DFT results

Formula & Space group & System & Theory & Remark & Result & measured \\
\hline
Co3Ga2Al2 & R-3m & - & DFT (PBEsol) & - & lattice constant a 3.993 Å; lattice constant c 19.20 Å; density 6.955 g/cm³; mean distance to the nearest neighbour 2.409 Å; shortest distance between two atoms 2.394 Å & - \\
Al5 As4 Ga3 Sb4 & R3m, no. 160 & - & r2SCAN meta-GGA & - & lattice constant a 4.188 Å; lattice constant c 82.21 Å & - \\
P2 Pd7 Sc1 & I4/mmm, no. 139 & cobalt incorporated on the palladium sublattice (CoPd) (10-fold site), on 1 of 35 sublattice sites & r2SCAN meta-GGA & - & lattice constant a 3.954 Å; lattice constant c 19.51 Å; mean distance from the doped site to its 10 nearest neighbours 2.605 Å; change in volume per atom -0.797 % & - \\
Bi5 La3 Mg1 & P63/mcm, no. 193 & manganese incorporated on the magnesium sublattice (MnMg), on 1 of 4 sublattice sites & DFT (PBEsol) & - & lattice constant a 9.679 Å; lattice constant c 6.491 Å; mean distance from the doped site to its 8 nearest neighbours 2.994 Å; change in volume per atom -0.782 % & - \\
Se1 Te3 W2 & P-3m1, no. 164 & arsenic incorporated on the selenium sublattice (AsSe), on 1 of 8 sublattice sites & r²SCAN+rVV10 & - & lattice constant a 3.482 Å; lattice constant c 27.80 Å; mean distance from the doped site to its 3 nearest neighbours 2.533 Å; change in volume per atom -0.094 % & - \\
BaCO3 & Ama2 & K substituting for Ba, 25% K & DFT (PBEsol) & doubtful & lattice constant a 9.219 Å & - \\
Cl6 Hf1 Rb2 & R-3, no. 148 & - & DFT (PBEsol) & - & lattice constant a 7.140 Å; lattice constant c 17.49 Å; density 3.626 g/cm³; mean distance to the nearest neighbour 2.691 Å; shortest distance between two atoms 2.443 Å & - \\
Ga1 Pt4 Zn3 & C2/m, no. 12 & thallium incorporated on the gallium sublattice (TlGa), on 1 of 4 sublattice sites & r2SCAN meta-GGA & - & lattice constant a 5.716 Å; lattice constant b 5.707 Å; lattice constant c 7.684 Å; mean distance from the doped site to its 12 nearest neighbours 2.812 Å; change in volume per atom 1.901 % & - \\
Cu1 Pd5 Ti2 & I4/mmm, no. 139 & - & DFT (PBEsol) & - & lattice constant a 5.499 Å; lattice constant c 7.508 Å; density 10.11 g/cm³; mean distance to the nearest neighbour 2.702 Å; mean distance from Ti to its 12 nearest neighbours 2.718 Å & - \\
21R-SiC & R3m, no. 160 & selenium incorporated on the silicon sublattice (SeSi) (site 1 of 7), 14.3% Se doping & r2SCAN meta-GGA & - & lattice constant a 3.092 Å; lattice constant c 57.86 Å; mean distance from the doped site to its 4 nearest neighbours 2.313 Å; change in volume per atom 10.39 % & - \\
Br1 Eu2 P1 & R-3m, no. 166 & - & DFT (PBEsol) & - & lattice constant a 4.205 Å; lattice constant c 20.97 Å; density 6.436 g/cm³; mean distance to the nearest neighbour 2.931 Å; shortest distance between two atoms 2.866 Å & a = 4.385, c = 21.9 Å \\
C3 N6 Y2 & R-3c, no. 167 & indium incorporated on the yttrium sublattice (InY), on 1 of 8 sublattice sites & r2SCAN meta-GGA & - & lattice constant a 6.409 Å; lattice constant c 29.64 Å; mean distance from the doped site to its 6 nearest neighbours 2.267 Å; change in volume per atom -1.678 % & - \\
9R-BaRuO3 & R-3m, no. 166 & magnesium incorporated on the ruthenium sublattice (MgRu) (site 2 of 2), on 1 of 6 sublattice sites & r2SCAN meta-GGA & - & lattice constant a 5.760 Å; lattice constant c 21.59 Å; mean distance from the doped site to its 6 nearest neighbours 2.064 Å; change in volume per atom 0.295 % & - \\
Au3 Ba4 & P-1, no. 2 & lanthanum incorporated on the barium sublattice (LaBa) (5-fold site), on 1 of 20 sublattice sites & r2SCAN meta-GGA & - & lattice constant a 4.765 Å; lattice constant b 8.164 Å; lattice constant c 8.890 Å; mean distance from the doped site to its 5 nearest neighbours 3.090 Å; change in volume per atom -1.216 % & - \\
Ta3Nb5As3P5 & P1 & Bi substituting for P (next to 6 Nb), 1 in 10 & r2SCAN meta-GGA & - & lattice constant a 3.427 Å; lattice constant b 6.283 Å; lattice constant c 13.34 Å; mean distance from the doped site to its 6 nearest neighbours 2.728 Å; change in volume per atom 2.510 % & - \\
Te1 Zn1 & P6422, no. 181 & rhenium incorporated on the zinc sublattice (ReZn), on 1 of 12 sublattice sites & r2SCAN meta-GGA & - & lattice constant a 4.215 Å; lattice constant c 9.795 Å; mean distance from the doped site to its 4 nearest neighbours 2.767 Å; change in volume per atom -2.564 % & - \\
Ge2 Mn1 Rh1 Sr1 & I-4m2, no. 119 & - & DFT (PBEsol) & - & lattice constant a 4.108 Å; lattice constant c 10.84 Å; density 7.095 g/cm³; mean distance to the nearest neighbour 2.599 Å; shortest distance between two atoms 2.444 Å & - \\
sphalerite (ZnS) & - & tellurium incorporated on the zinc sublattice (TeZn), on 1 of 16 sublattice sites & r2SCAN meta-GGA & - & lattice constant a 5.455 Å; mean distance from the doped site to its 4 nearest neighbours 2.782 Å; change in volume per atom 3.697 % & - \\
MoPt2 & Cmmm & - & r2SCAN meta-GGA & - & lattice constant a 4.464 Å; lattice constant b 7.726 Å; lattice constant c 2.675 Å; density 17.50 g/cm³; mean distance to the nearest neighbour 2.609 Å; mean distance from Mo to its 14 nearest neighbours 2.870 Å & - \\
O12 Re1 Sc6 & R-3, no. 148 & - & HSE06 hybrid DFT & - & lattice constant a 9.241 Å; lattice constant c 8.687 Å & a = 9.248, c = 8.72 Å (single crystal, single-crystal X-ray diffraction) \\
Al1 Co2 Si2 & P-3m1, no. 164 & lithium incorporated on the aluminum sublattice (LiAl), 25% Li doping & r2SCAN meta-GGA & - & lattice constant a 3.881 Å; lattice constant c 4.579 Å; mean distance from the doped site to its 6 nearest neighbours 2.368 Å; change in volume per atom -0.712 % & - \\
W3MoS2Se6 & P-6m2 & As substituting for S, 1 in 6 & r²SCAN+D3(BJ) & - & lattice constant a 3.275 Å; lattice constant c 25.62 Å; mean distance from the doped site to its 3 nearest neighbours 2.526 Å; change in volume per atom -0.023 % & - \\
Ag1 Ga1 Sn2 & P4/mmm, no. 123 & germanium incorporated on the tin sublattice (GeSn), 5% Ge doping & r2SCAN meta-GGA & - & lattice constant a 3.256 Å; lattice constant c 8.326 Å; mean distance from the doped site to its 12 nearest neighbours 3.061 Å; change in volume per atom -1.414 % & - \\
HfTi5N4O6 & Cm & Si substituting for N (site 1 of 4), 1 in 12 & r2SCAN meta-GGA & - & lattice constant a 10.02 Å; lattice constant b 3.905 Å; lattice constant c 9.993 Å; mean distance from the doped site to its 4 nearest neighbours 2.479 Å; change in volume per atom 3.055 % & - \\
BaEu2NiO5 & Immm & Rb substituting for Ba, 1 in 4 & DFT (PBEsol) & - & lattice constant a 3.803 Å; lattice constant b 5.795 Å; lattice constant c 11.09 Å; mean distance from the doped site to its 10 nearest neighbours 2.944 Å; change in volume per atom -0.313 % & - \\
CaPdO3 & Cmcm & - & r2SCAN meta-GGA & - & lattice constant a 3.096 Å; lattice constant b 9.829 Å; lattice constant c 7.367 Å & - \\
Au1 C2 Rb1 & P4/mmm, no. 123 & - & HSE06 hybrid DFT & - & lattice constant a 4.558 Å; lattice constant c 5.205 Å; density 4.705 g/cm³; mean distance to the nearest neighbour 1.934 Å; shortest distance between two atoms 1.235 Å & - \\
Al1 As4 Ga2 In1 & Pm, no. 6 & mercury incorporated on the gallium sublattice (HgGa) (site 2 of 2), on 1 of 8 sublattice sites & r2SCAN meta-GGA & - & lattice constant a 7.128 Å; lattice constant b 4.108 Å; lattice constant c 7.103 Å; mean distance from the doped site to its 4 nearest neighbours 2.620 Å; change in volume per atom 1.200 % & - \\
Bi1 Ca2 La1 O6 & R-3, no. 148 & sulfur incorporated on the oxygen sublattice (SO), 4.17% S doping & HSE06 hybrid DFT & - & lattice constant a 6.045 Å; lattice constant c 14.82 Å; mean distance from the doped site to its 4 nearest neighbours 2.708 Å; change in volume per atom 2.002 % & - \\
Pd1 Ru1 Si4 & R-3m, no. 166 & aluminum incorporated on the silicon sublattice (AlSi) (4-fold site), 25% Al doping & r2SCAN meta-GGA & - & lattice constant a 4.002 Å; mean distance from the doped site to its 4 nearest neighbours 2.512 Å; change in volume per atom 1.238 % & - \\
Fe1 Ni2 Rh1 & P4/mmm, no. 123 & copper incorporated on the iron sublattice (CuFe), 12.5% Cu doping & DFT (PBEsol) & - & lattice constant a 3.565 Å; lattice constant c 3.628 Å; mean distance from the doped site to its 12 nearest neighbours 2.550 Å; change in volume per atom -0.225 % & - \\
Mn1 Ru1 V6 & Amm2, no. 38 & - & r2SCAN meta-GGA & - & lattice constant a 4.168 Å; lattice constant b 5.917 Å; lattice constant c 8.279 Å & - \\